PBEsol predicts that YPtZn in I4mm has a mean density of states in a window of roughly ±0.4 eV centred on E_F of 0.405 states/eV per atom. AM05 gives LiAgF in P2/m (1 + 1 superlattice) a mean density of states in a window of roughly ±0.4 eV centred on E_F of 0.094 states/eV per atom. PBEsol gives Ta4NbVN6 in P-6 (1/1 superlattice) a mean density of states in a window of roughly ±0.4 eV centred on E_F of 0.161 states/eV per atom. TPSS gives Sb3AlAs4 in Pmm2 a mean density of states in a window of roughly ±0.4 eV centred on E_F of 0.248 states/eV per atom. SCAN predicts that IrPt in P-3m1 (2/2 superlattice) has a mean density of states in a window of roughly ±0.4 eV centred on E_F of 1.256 states/eV per atom. PBEsol gives NbMoSe2S2 in P3m1 (2/2 superlattice) (remark: doubtful) a mean density of states in a window of roughly ±0.4 eV centred on E_F of 0.384 states/eV per atom. PBE gives NbMoSSeTe2 in P3m1 (2/2 superlattice) a mean density of states in a window of roughly ±0.4 eV centred on E_F of 0.447 states/eV per atom and a max. atomic spin moment m_s of 0.000 μB. r2SCAN predicts that MnCoPtNi in Pmmm has a mean density of states in a window of roughly ±0.4 eV centred on E_F of 0.618 states/eV per atom, a spin polarization near the Fermi level of -37.87 % and a max. atomic spin moment m_s of 3.766 μB. PBEsol gives Co2AgCuSn4 in P2/m a mean density of states in a window of roughly ±0.4 eV centred on E_F of 0.629 states/eV per atom. LAK predicts that Ti2Ta2CN in Cmmm (1/1 superlattice) has a mean density of states in a window of roughly ±0.4 eV centred on E_F of 0.434 states/eV per atom. PBE gives NbW in P4/nmm (4/4 superlattice) a mean density of states in a window of roughly ±0.4 eV centred on E_F of 0.687 states/eV per atom. PBEsol predicts that InBSb2 in P-4m2 has a mean density of states in a window of roughly ±0.4 eV centred on E_F of 0.177 states/eV per atom. LAK gives L21 Ni2MnIn a mean density of states in a window of roughly ±0.4 eV centred on E_F of 0.537 states/eV per atom, a spin polarization near the Fermi level of -43.42 % and a max. atomic spin moment m_s of 3.868 μB. When Ni2MnIn (Fm-3m) is measured, the ordered moment is 3.7 μB (for Mn, 15 K, XMCD). r2SCAN gives CeCu2SiGe in I4mm a mean density of states in a window of roughly ±0.4 eV centred on E_F of 1.026 states/eV per atom, a spin polarization near the Fermi level of 64.94 % and a max. atomic spin moment m_s of 0.539 μB. SCAN predicts that Cu2RhNiAl4 in Pmm2 has a mean density of states in a window of roughly ±0.4 eV centred on E_F of 0.304 states/eV per atom. PBEsol gives Li2AgBi in F-43m a mean density of states in a window of roughly ±0.4 eV centred on E_F of 0.092 states/eV per atom. PBEsol gives α-Fe a mean density of states in a window of roughly ±0.4 eV centred on E_F of 0.939 states/eV per atom, a spin polarization near the Fermi level of 35.08 %, a max. atomic spin moment m_s of 2.084 μB, a direction-averaged ω_p of 7.050 eV and a bulk resistivity × MFP, directional mean of 5.040 10⁻¹⁶ Ω m². In experiments on it, the ordered moment is 2.22 μB (bcc, for Fe, polarised neutron diffraction) and the plasma energy is 4.09 eV (by Drude fit to optical constants). GFN1-xTB (tight binding) gives Ti2MoWSe8 in P-6m2 (1/1 superlattice) (remark: doubtful: it relaxed to a cell whose proportions differ from the given one's by over 8%) a mean density of states in a window of roughly ±0.4 eV centred on E_F of 0.632 states/eV per atom. LDA gives HfCrN2 in P-3m1 a mean density of states in a window of roughly ±0.4 eV centred on E_F of 0.459 states/eV per atom, a spin polarization near the Fermi level of 31.81 % and a max. atomic spin moment m_s of 2.142 μB. PBE+D3(BJ) gives ZrSeTe in C2/m a mean density of states in a window of roughly ±0.4 eV centred on E_F of 0.246 states/eV per atom. PBEsol predicts that Pt2GeSi in Pmn21 has a mean density of states in a window of roughly ±0.4 eV centred on E_F of 0.253 states/eV per atom. LDA gives MnCoP4 in P2/m a mean density of states in a window of roughly ±0.4 eV centred on E_F of 0.399 states/eV per atom, a spin polarization near the Fermi level of -13.17 % and a max. atomic spin moment m_s of 0.359 μB. BLYP gives LiLaCdAs2 in Pmmm a mean density of states in a window of roughly ±0.4 eV centred on E_F of 0.339 states/eV per atom. PBEsol predicts that NbVO4 in Pmn21 (2/2 superlattice) has a mean density of states in a window of roughly ±0.4 eV centred on E_F of 0.459 states/eV per atom, a spin polarization near the Fermi level of 62.02 % and a max. atomic spin moment m_s of 1.589 μB. PBE gives HfTiTaNbN4 in P2/m (1/1 superlattice) a mean density of states in a window of roughly ±0.4 eV centred on E_F of 0.401 states/eV per atom. PBEsol predicts that TiVCrN3 in P-3m1 has a mean density of states in a window of roughly ±0.4 eV centred on E_F of 0.627 states/eV per atom, a spin polarization near the Fermi level of 13.14 % and a max. atomic spin moment m_s of 2.149 μB. rVV10 gives PtPdTe2Se2 in P2/m (1/1 superlattice) a mean density of states in a window of roughly ±0.4 eV centred on E_F of 0.413 states/eV per atom. PBEsol predicts that orthorhombic PdGe has a mean density of states in a window of roughly ±0.4 eV centred on E_F of 0.279 states/eV per atom. PBE gives Mn6ZnHgCN in P4/mmm (2/2 superlattice) a mean density of states in a window of roughly ±0.4 eV centred on E_F of 0.733 states/eV per atom and a spin polarization near the Fermi level of -19.32 %. TPSS gives PbSiSn2 in R3m a mean density of states in a window of roughly ±0.4 eV centred on E_F of 0.186 states/eV per atom. r2SCAN predicts that Co2PdPtNi2 in P3m1 (2 + 2 superlattice) has a mean density of states in a window of roughly ±0.4 eV centred on E_F of 0.991 states/eV per atom, a spin polarization near the Fermi level of -70.95 % and a max. atomic spin moment m_s of 2.116 μB. PBEsol gives ordered MnAs0.5P0.5 in P21/c (2/2 superlattice) (remark: doubtful) a mean density of states in a window of roughly ±0.4 eV centred on E_F of 0.651 states/eV per atom and a spin polarization near the Fermi level of -36.02 %.